DFT results

Formula, Symmetry, System, Theory, Remark, Result, measured
"magnetite (iron(II,III) oxide)", Fd-3m, -, GGA-PBE, -, D(E) averaged from about 0.4 eV below to about 0.4 eV above EF 0.447 states/eV per atom; spin polarization near the Fermi level -76.74 %; largest single-site spin moment (m_max) 3.372 μ_B, "ordered moment = 3.82 μB (for Fe, A site, polarized neutron diffraction)"
cesium auride, Pm-3m, -1.5% [111] uniaxial strain, optB88-vdW, -, mean atomic volume 37.2 Å³ per atom, "unstrained CsAu (Pm-3m): volume = 38.60 Å³/atom (293 K, diffraction)"
NbP, P-6m2, +1.5% biaxial strain in the (0001) plane, SCAN, -, D(E) averaged from about 0.2 eV below to about 0.2 eV above EF 0.249 states/eV per atom; average vF 3.426 10⁵ m/s; strain energy per atom 6.045 meV per atom; avg. in-plane stress (+ = tension) 4.175 GPa, -
MoSeTe, -, "free-standing 2D crystal, in-plane εxx = εyy = +2.4%", GGA-PBE, doubtful, harmonic average of the effective mass of holes over crystal directions 0.607 m_e, -
FeSnF4, Cmmm, -, SevenNet-0 (machine-learned potential), without LO-TO splitting, highest optical phonon frequency at Γ 400 cm^-1, -
Ti2AlO4, Fd-3m, at 6 GPa, PET-OMat-S (machine-learned potential), -, mean atomic volume 10.1 Å³ per atom, -
GdPtSb, F-43m, -, GGA-PBEsol, -, min. optical phonon freq. at Γ (imag. as negative) 122.1 cm^-1, -
TaNbSe5, Amm2, under 1.5 GPa pressure, GGA-PBE, -, D(E) averaged from about 0.2 eV below to about 0.2 eV above EF 0.586 states/eV per atom, -
WVP2Cl2, P-6m2, -, DFT-LDA, -, D(E) averaged from about 0.2 eV below to about 0.2 eV above EF 0.740 states/eV per atom, -
ferric chloride, Pm-3m, under 8 GPa pressure, SCAN, -, largest single-site spin moment (m_max) 3.690 μ_B, "FeCl3 (R-3) at ambient pressure: ordered moment = 4.3 μB (for Fe, 4.2 K, neutron diffraction)"
TiSiO4, P-421m, -, SevenNet-0 (machine-learned potential), without LO-TO splitting, highest optical phonon frequency at Γ 852 cm^-1, -
BaSrMn2O6, P63/mmc, ε_biax = +3% in the (0001) plane, GGA-PBEsol, not the ground state, mean atomic volume 12.7 Å³ per atom, -
ordered Sn0.5Si4.5C, P3, ε_biax = +2% in the (0001) plane, GLLB-SC, -, calculated lowest direct bandgap 1.601 eV, -
HfSnSe4, Cmmm, -, GGA-PBEsol, -, mean atomic volume 26.3 Å³ per atom, -
ordered Sn0.5Ge0.5Te, Cm, sheared by +2.4% between the [001] and [010] axes, GGA-PBEsol, -, average nearest-neighbor distance 2.918 angstrom; minimum distance from Sn to its nearest neighbors 3.035 angstrom; longest center-to-vertex distance in the Sn coordination polyhedron 3.260 angstrom, -
InAlAsSb, Pmm2, -, r2SCAN+D3(BJ), -, mean atomic volume 28.3 Å³ per atom, -
ordered Ge0.1Si0.9, R3m, +1.6% [0001] uniaxial strain, PET-OMAD-S (machine-learned potential), -, mean atomic volume 20.5 Å³ per atom, -
ordered Si0.25Ge0.75, P-6m2, -1% [1-100] uniaxial strain, MACE-MPA-0 (machine-learned potential), -, min. optical phonon freq. at Γ (imag. as negative) 59.09 cm^-1, -
KAlSTe, Pmm2, -, r2SCAN+rVV10, -, calculated band gap 0.24 eV, -
MnFe2Co3Ni6, Pmm2, -, MACE-MPA-0 (machine-learned potential), -, min. optical phonon freq. at Γ (imag. as negative) 109.3 cm^-1, -
PdNi, P-6m2, ε_biax = +1.5% in the (10-10) plane, SevenNet-l3i5 (machine-learned potential), -, strain energy per atom 4.557 meV per atom; avg. in-plane stress (+ = tension) 3.574 GPa, -
Sr2MoCrO6, P4/mmm, -, DFT-LDA, not the ground state, mean atomic volume 11.4 Å³ per atom, -
GaInNAs, R3m, at 4 GPa, r2SCAN+rVV10, -, mean atomic volume 17.0 Å³ per atom, -
Ag2TaNbO6, R3, +1.5% biaxial strain in the (0001) plane, GGA-PBEsol, -, εzz (z normal to the (0001) plane) -1.633 %, -